DFT results

Within MEAM (force field), Mn2Fe4Ni (space group R-3m) is found to have a V/N of 11.8 Å³/atom. Within HSE, Sr4PbTe5 (space group I4/mmm) is found to have a V/N of 37.0 Å³/atom. Within HSE, Hg2ZnTe3 (space group I-4m2) is found to have a V/N of 33.1 Å³/atom. Within PET-OMAD-S (machine-learned potential), Zn6S5Se (space group P31m) is found to have a V/N of 19.7 Å³/atom. Within GGA-PBEsol, BaSrGeS4 (space group P21/m) is found to have a V/N of 25.7 Å³/atom. Within GGA-PBEsol, RbInPo (space group Cmcm) is found to have a V/N of 40.8 Å³/atom. Within HSE, Cs2MgFeH6 (space group P-3m1) is found to have a V/N of 16.5 Å³/atom. SrYAgSSe2 (space group Cmcm) was studied in HSE, where its V/N equals 24.6 Å³/atom. SrPtTe (space group Cmcm) was studied in GGA-PBEsol, where its V/N equals 25.7 Å³/atom. Within GGA-PBEsol, TiPd2Cd (space group P4/mmm) is found to have a V/N of 15.9 Å³/atom. LaCu2InO4 (space group P-3m1) was studied in MACE-MPA-0 (machine-learned potential), where its V/N equals 16.6 Å³/atom. AgGaP2Se6 (space group C2) was studied in HSE06+D3, where its V/N equals 24.2 Å³/atom. Experiment gives AgGaP2Se6 (P-31c) a volume of 23.44 Å³/atom (diffraction). CsKMgCdSb2 (space group Pmm2) was studied in LDA, where its V/N equals 32.7 Å³/atom. Within PET-OMAD-S (machine-learned potential), NbMoWPt2Si6 (space group Cm) is found to have a V/N of 14.3 Å³/atom. Ag3Ga2 (space group R-3) was studied in PET-MAD-S 1.6 (machine-learned potential), where its V/N equals 17.8 Å³/atom. TiTaSn (space group I4/mmm) was studied in r²SCAN, where its V/N equals 19.5 Å³/atom.